{"formula": "Cd2HoSi2", "sg": "I4/mmm", "xc": "r2SCAN", "formation energy [eV/atom]": -0.17}
{"formula": "Tl3AsO4", "sg": "P-43m", "xc": "r2SCAN", "formation energy [eV/atom]": -1.04}
{"formula": "PtPbS", "sg": "P213", "xc": "HSE06+D3", "formation energy [eV/atom]": -0.47}
{"formula": "PdZn2O3", "sg": "P2/m", "xc": "r2SCAN", "formation energy [eV/atom]": -1.22}
{"formula": "ErTl3", "sg": "Pm-3m", "xc": "PBE", "formation energy [eV/atom]": -0.18}
{"formula": "Cr5O4F8", "sg": "Cm", "xc": "r2SCAN+U", "formation energy [eV/atom]": -2.68}
{"formula": "CdBiNa3O5", "sg": "P-1", "xc": "r2SCAN", "formation energy [eV/atom]": -1.50}
{"formula": "Mg3BaKAs3", "sg": "P4/nmm", "xc": "r2SCAN+rVV10", "formation energy [eV/atom]": -1.01}
{"formula": "NiSrO3", "sg": "I4/mcm", "xc": "r2SCAN", "formation energy [eV/atom]": -1.75}
{"formula": "Co4MnTiSi2", "sg": "P4/mmm", "xc": "PBE", "formation energy [eV/atom]": -0.54}
{"formula": "NiSc2P2", "sg": "P63/mmc", "xc": "r2SCAN", "formation energy [eV/atom]": -1.43}
{"formula": "KClO4·H2O", "sg": "P1", "xc": "r2SCAN+rVV10", "formation energy [eV/atom]": -0.85}
{"formula": "BaTcSbF", "sg": "P4/nmm", "xc": "r2SCAN", "formation energy [eV/atom]": -1.79}
{"formula": "LiCoAsO4", "sg": "Pc", "xc": "PBE", "formation energy [eV/atom]": -1.32}
{"formula": "Ag3F14", "sg": "I4/m", "xc": "PBE", "formation energy [eV/atom]": -0.66}
{"formula": "Rb2Ni3O4", "sg": "R-3m", "xc": "r2SCAN", "formation energy [eV/atom]": -1.25}
{"formula": "LiZrRhPb", "sg": "P4mm", "xc": "r2SCAN", "formation energy [eV/atom]": -0.45}
{"formula": "Ca2Ba", "sg": "P-3m1", "xc": "r2SCAN+rVV10", "formation energy [eV/atom]": 0.05}
{"formula": "V2Ba3S8", "sg": "R-3m", "xc": "r2SCAN", "formation energy [eV/atom]": -1.71}
{"formula": "NaCrH4", "sg": "P21", "xc": "HSE06", "formation energy [eV/atom]": -0.08}
{"formula": "YNaF4", "sg": "I41/amd", "experiment": "YNaF4 (alloy, P-6): formation enthalpy -2311 kJ/mol (298 K, oxide melt solution calorimetry)", "xc": "HSE06", "formation energy [eV/atom]": -3.86}
{"formula": "Sc4GdN5", "sg": "C2/m", "xc": "r2SCAN", "formation energy [eV/atom]": -2.04}
{"formula": "SrI2", "sg": "Pnma", "experiment": "SrI2 (orthorhombic, Pbca): formation enthalpy -568 kJ/mol", "xc": "r2SCAN+rVV10", "formation energy [eV/atom]": -1.92}
{"formula": "NbMnBa2O6", "sg": "I4/mmm", "xc": "r2SCAN+U", "formation energy [eV/atom]": -3.01}